PW91 run on Os2P2NI in Pc, No. 7 (remark: doubtful: it includes the strain energy of another functional's geometry) finished: E_f = 0.41 eV/atom
PBEsol run on Ga2AlP2As in Imm2, No. 44 finished: average volume per atom = 21.0 Å³ per atom
GLLB-SC run on SrGa2Se4 in Cccm, No. 66, (010) plane strained biaxially by +2.4% finished: conduction-band effective mass = 0.43 m_e
PET-OMAD-S (machine-learned potential) run on In2GaP3 in P3m1, No. 156 finished: bulk modulus K = 68 GPa
PBE run on C15 MgCu2, 15 GPa finished: average volume per atom = 13.0 Å³ per atom; vs expt.: MgCu2 (Fd-3m) at ambient pressure: volume = 14.42 Å³/atom (diffraction)
PBEsol run on YSc2In2N5 in Immm, No. 71, (100) plane strained biaxially by +1% finished: calculated band gap = 1.08 eV
PET-OMat-S+D3(BJ) (machine-learned potential) run on GeHf2N4 in Pm, No. 6 finished: average volume per atom = 14.8 Å³ per atom
GLLB-SC run on ordered Si0.75Ge0.25O2 in Pmmm, No. 47, ε_[100] = +1.5%, uniaxial finished: calculated band gap = 6.42 eV
MACE-MPA-0 (machine-learned potential) run on HgGeSb2 in R3m, No. 160 finished: lowest q = 0 optical phonon frequency ν_opt (minus sign if imaginary) = 30.83 cm⁻¹
PBE run on BaMgTa2N4 in I-4m2 finished: calculated band gap = 0.00 eV
PBE run on M'-type YTaO4, initial space group P2/c (remark: doubtful: it includes the strain energy of another functional's geometry) finished: E_f = -3.34 eV/atom; vs expt.: formation enthalpy = -2067 kJ/mol, or -3.571 eV/atom (M' monoclinic, powder, 298 K, oxide melt solution calorimetry with literature oxide enthalpies)
PBE run on Pb8S2Se3Te3 in Pmm2, No. 25, ε_[001] = -1%, uniaxial (remark: doubtful) finished: conduction-band effective mass = 0.84 m_e
HSEsol run on Pt3S4Se2 in P-3m1, No. 164, (0001) plane strained biaxially by +1.5% (remark: doubtful: it includes the strain energy of another functional's geometry) finished: strain energy per atom = 27.09 meV atom⁻¹
HSE06@PBE run on MgBe2As2 in P-3m1, No. 164 finished: calculated lowest direct bandgap = 3.294 eV
r2SCAN run on hematite (Fe2O3), (0001) plane strained biaxially by +3% finished: magnetic moment = 0.00 μB/atom; vs expt.: unstrained Fe2O3 (α (hematite), R-3c): saturation moment per atom = 0.002 μB (in a saturating field, along perpendicular to [111], weak ferromagnetic moment of canted antiferromagnet)
PBEsol run on Ti3MoSi3Ge in Pm, No. 6, (001) plane strained biaxially by +2% finished: longest Ti–X distance (X = first-shell neighbor) = 2.975 Å, perpendicular strain ε_⊥ along the (001) normal = -1.741 %
PBEsol run on SrPbTi2O6 in Fm-3m, No. 225, (001) plane strained biaxially by +2% finished: mass density = 6.572 g/cm3, average nearest-neighbor distance = 2.125 Å, minimum first-shell distance around O = 1.931 Å, longest O–X distance (X = first-shell neighbor) = 1.995 Å, perpendicular strain ε_⊥ along the (001) normal = -1.291 %
rev-vdW-DF2 run on Cu2WS4, 2D form (remark: without LO-TO splitting) finished: top zone-centre optical mode = 441 cm⁻¹
LDA run on LiMoPO5 in Pnma, No. 62, (100) in-plane biaxial strain of +1%, no out-of-plane cell relaxation finished: electronic density of states near the Fermi level (within about 0.4 eV) = 0.276 states/eV per atom, spin polarization near E_F = 11.01 %, max. atomic spin moment m_s = 0.742 μB, strain energy per atom = 2.252 meV atom⁻¹, average in-plane stress (tensile positive) = 3.172 GPa
r2SCAN+SOC run on NbMoPt2 in Pmm2, No. 25 finished: calculated band gap = 0.00 eV
WC run on Pb3ZrTi2O9 in Cm, +1% biaxial strain in the (001) plane, other dimensions held finished: hole conductivity effective mass (directional harmonic mean) = 0.563 m_e
SevenNet-0 (machine-learned potential) run on beta-quartz GeO2 finished: total energy with respect to the Fd-3m structure = -68.25 meV atom⁻¹
PET-OMat-S (machine-learned potential) run on LaFe3Sn2 in P6/mmm, No. 191 finished: E_f = -0.04 eV/atom
PBE+D3(BJ) run on ordered ReS1.5Se0.5 in Cm, No. 8 finished: mass density = 8.500 g/cm3, average nearest-neighbor distance = 2.406 Å, unit-cell parameter a = 12.39 Å, unit cell dimension b = 3.045 Å, length of lattice vector c = 5.750 Å, lattice parameter β (conventional cell) = 99.64 deg
PBE0@PBE run on MgPbO2, 2D form, ε_biax = -1.5% in plane (remark: doubtful) finished: E_vac − E_CBM = 0.94 eV
PET-OMat-S (machine-learned potential) run on Ge3Si5 in Cm, +0.75% uniaxial strain along [100] finished: lowest q = 0 optical phonon frequency ν_opt (minus sign if imaginary) = 78.51 cm⁻¹
PBE run on ordered Ga1.5Al0.5O3 in Cm, No. 8 finished: calculated band gap = 2.70 eV; vs expt.: Ga1.5Al0.5O3 (alloy, monoclinic beta, C2/m): band gap = 5.15 eV (film, XPS energy loss onset)
MACE-MPA-0 (machine-learned potential) run on orthorhombic tridymite (SiO2) in C2221, +1.5% uniaxial strain along [010] finished: strain energy per atom = 0.727 meV atom⁻¹, uniaxial tensile stress (negative in compression) = 0.969 GPa
r2SCAN run on AlB2-type YB2, (0001) plane strained biaxially by +2.4% finished: average volume per atom = 12.6 Å³ per atom; vs expt.: unstrained YB2 (P6/mmm): volume = 11.98 Å³/atom (diffraction)
PBEsol run on rock-salt TaN finished: average volume per atom = 10.5 Å³ per atom; vs expt.: TaN (P6/mmm): volume = 11.31 Å³/atom (diffraction)
optB88-vdW run on LaNi4Au in P-6m2, No. 187, at the lattice parameters of LaNi4Cu finished: magnetic moment = 0.14 μB/atom
PBE run on wurtzite-derived β-CuGaO2, (100) plane strained biaxially by -1% finished: calculated band gap = 0.22 eV; vs expt.: unstrained CuGaO2 (Pna21): band gap = 1.47 eV (powder, diffuse reflectance absorption edge)